Calculated properties

formula; symmetry; system; theory; result; observed
Y2CrB2; P42/mnm; -; DFT (PBE); "unit-cell edge length a 5.832 Å; c 9.988 Å"; -
La5YO9; P3m1; +1.5% biaxial strain in the (11-20) plane; DFT (PBE); "unit-cell edge length a 3.933 Å; c 18.70 Å; mass density 6.245 g/cm3; mean distance to the closest neighbouring atom 2.403 Å; shortest center-to-vertex distance in the Y coordination polyhedron 2.252 Å; d_max from Y to its first coordination shell 2.313 Å"; -
ψ-Au3In2; -; +1% biaxial strain in the (0001) plane; DFT (PBE); "unit-cell edge length a 4.742 Å; c 5.723 Å; mass density 12.22 g/cm3; mean distance to the closest neighbouring atom 2.832 Å; shortest center-to-vertex distance in the In coordination polyhedron 2.803 Å; d_max from In to its first coordination shell 3.436 Å"; unstrained Au3In2 (P-3m1): a = 4.537, c = 5.659 Å (X-ray diffraction)
Na6AsPS4Se4; P1; -0.5% biaxial strain in the (001) plane; DFT (PBEsol); "unit-cell edge length a 7.055 Å; lattice constant b 7.085 Å; c 7.189 Å; mass density 3.181 g/cm3; mean distance to the closest neighbouring atom 2.446 Å; shortest center-to-vertex distance in the S coordination polyhedron 2.055 Å"; -
ordered Zr0.5Ti0.5O2; P2/c, #13; -; DFT (PBEsol); "unit-cell edge length a 5.477 Å; lattice constant b 5.494 Å; c 5.760 Å; mass density 4.400 g/cm3; mean distance to the closest neighbouring atom 1.947 Å; ∠(a, c) of the conventional cell 117.8 deg"; Zr0.5Ti0.5O2 (orthorhombic, Pbcn): density 5.06 g/cm³
ordered MoS0.75Se0.75Te0.5; Pm, #6; -; PBE+D3(BJ); "unit-cell edge length a 5.681 Å; lattice constant b 3.281 Å; c 12.71 Å; mass density 6.817 g/cm3; mean distance to the closest neighbouring atom 2.489 Å; ∠(a, c) of the conventional cell 90.01 deg"; -
ZnZr2NiIn; Cmmm, #65; at 2.5 GPa; DFT (PBE); "unit-cell edge length a 10.19 Å; lattice constant b 10.32 Å; c 3.435 Å; mass density 7.751 g/cm3; mean distance to the closest neighbouring atom 2.621 Å; shortest center-to-vertex distance in the Zr coordination polyhedron 2.585 Å"; -
AsP2; P21/m, #11; -; PBE+D3(BJ); "unit-cell edge length a 3.955 Å; lattice constant b 3.478 Å; c 7.821 Å; mass density 4.351 g/cm3; mean distance to the closest neighbouring atom 2.334 Å; ∠(a, c) of the conventional cell 103.8 deg"; -
LuAlSn; Imma, #74; -; DFT (PBE); "unit-cell edge length a 5.419 Å; lattice constant b 6.253 Å; c 8.027 Å; mass density 7.830 g/cm3; mean distance to the closest neighbouring atom 2.927 Å"; -
PdSeS; P21/c, #14; +1% uniaxial strain along [001]; rev-vdW-DF2; "unit-cell edge length a 5.784 Å; lattice constant b 7.222 Å; c 5.709 Å; mass density 6.056 g/cm3; mean distance to the closest neighbouring atom 2.300 Å; shortest center-to-vertex distance in the S coordination polyhedron 2.111 Å"; -
TaW2MoSe8; Pmm2, #25; -2% biaxial strain in the (010) plane; PBE+D3(BJ); "unit-cell edge length a 3.252 Å; lattice constant b 12.75 Å; c 5.637 Å; mass density 9.065 g/cm3; mean distance to the closest neighbouring atom 2.531 Å; shortest center-to-vertex distance in the Mo coordination polyhedron 2.524 Å"; -
Cs2RbTaO8; I-42m; -; DFT-LDA; "unit-cell edge length a 7.205 Å; c 7.696 Å; mass density 5.488 g/cm3; mean distance to the closest neighbouring atom 1.848 Å; shortest center-to-vertex distance in the Cs coordination polyhedron 2.857 Å; d_max from Cs to its first coordination shell 3.343 Å"; -
KLaSnNbO6; F-43m, #216; at 2.5 GPa; DFT (PBEsol); "unit-cell edge length a 8.023 Å; mass density 6.245 g/cm3; mean distance to the closest neighbouring atom 2.163 Å; mean Sn-site bond distance (CN = 6) 2.021 Å"; -
ordered Mg0.5Hg0.5I2; P-4m2, #115; +0.75% biaxial strain in the (001) plane; PBE+D3(BJ); "unit-cell edge length a 4.387 Å; c 12.48 Å; mass density 5.063 g/cm3; mean distance to the closest neighbouring atom 2.792 Å; shortest center-to-vertex distance in the I coordination polyhedron 2.748 Å; d_max from I to its first coordination shell 2.835 Å"; -
marcasite-type nickel diarsenide; -; +1.6% biaxial strain in the (001) plane; DFT (PBEsol); "unit-cell edge length a 4.810 Å; lattice constant b 5.852 Å; c 3.474 Å; mass density 7.083 g/cm3; mean distance to the closest neighbouring atom 2.360 Å; shortest center-to-vertex distance in the Ni coordination polyhedron 2.360 Å"; "NiAs2 (oP6, Pnnm): a = 4.79 Å (on the paper's own axes); unstrained NiAs2 (rammelsbergite, Pnnm): density 7.088 g/cm³ (299 K, X-ray cell volume)"
AuCo2BiO4; C2/m, #12; -2% biaxial strain in the (001) plane; DFT (PBEsol); "unit-cell edge length a 12.92 Å; lattice constant b 2.894 Å; c 5.025 Å; mass density 10.45 g/cm3; mean distance to the closest neighbouring atom 2.002 Å; shortest center-to-vertex distance in the Bi coordination polyhedron 2.301 Å"; -
GaB5P3As3; P3m1; +1% uniaxial strain along [0001]; DFT (PBEsol); "unit-cell edge length a 3.342 Å; c 17.17 Å; mass density 4.415 g/cm3; mean distance to the closest neighbouring atom 2.043 Å; shortest center-to-vertex distance in the Ga coordination polyhedron 2.310 Å; d_max from Ga to its first coordination shell 2.429 Å"; -
Pb3SnRu2O9; P4/mmm, #123; +3% biaxial strain in the (001) plane; DFT (PBEsol); "unit-cell edge length a 4.102 Å; c 11.75 Å; mass density 9.128 g/cm3; mean distance to the closest neighbouring atom 2.154 Å; shortest center-to-vertex distance in the O coordination polyhedron 1.899 Å; d_max from O to its first coordination shell 2.051 Å"; -
Cd2As3I; C2/c, #15; +4.5% biaxial strain in the (001) plane; DFT (PBEsol); "unit-cell edge length a 8.786 Å; lattice constant b 9.998 Å; c 7.736 Å; mass density 5.754 g/cm3; mean distance to the closest neighbouring atom 2.625 Å; shortest center-to-vertex distance in the As coordination polyhedron 2.435 Å"; Cd2As3I (C2/c): a = 8.436, b = 9.594, c = 7.952 Å (diffraction structure refinement, on the paper's own axes)
Ba2TiSnO6; Amm2, #38; -2% uniaxial strain along [001]; DFT (r2SCAN); "unit-cell edge length a 8.131 Å; lattice constant b 5.806 Å; c 5.703 Å; mass density 6.627 g/cm3; mean distance to the closest neighbouring atom 2.127 Å; shortest center-to-vertex distance in the Ba coordination polyhedron 2.798 Å"; -
potassium aluminum molybdate (KAlMo2O8); P-3m1, #164; -; DFT (PBEsol); "unit-cell edge length a 5.559 Å; c 7.043 Å; mass density 3.400 g/cm3; mean distance to the closest neighbouring atom 1.859 Å; shortest center-to-vertex distance in the Mo coordination polyhedron 1.727 Å; d_max from Mo to its first coordination shell 1.779 Å"; a = 5.545, c = 7.07 Å, density 3.42 g/cm³ (directly measured density)
BaLaAuSi3; Amm2, #38; -; DFT (r2SCAN); "unit-cell edge length a 4.293 Å; lattice constant b 9.319 Å; c 14.62 Å; mass density 6.328 g/cm3; mean distance to the closest neighbouring atom 2.703 Å"; -
Sr2LaTaAs4; C2/m, #12; +0.5% uniaxial strain along [010]; DFT (PBE); "unit-cell edge length a 14.46 Å; lattice constant b 4.142 Å; c 7.256 Å; mass density 6.173 g/cm3; mean distance to the closest neighbouring atom 2.839 Å; shortest center-to-vertex distance in the Sr coordination polyhedron 3.096 Å"; -
Pt5S7Se3; P3m1; -1.6% uniaxial strain along [1-100]; rev-vdW-DF2; "unit-cell edge length a 3.597 Å; c 25.13 Å; mass density 8.387 g/cm3; mean distance to the closest neighbouring atom 2.430 Å; shortest center-to-vertex distance in the S coordination polyhedron 2.403 Å; d_max from S to its first coordination shell 2.424 Å"; -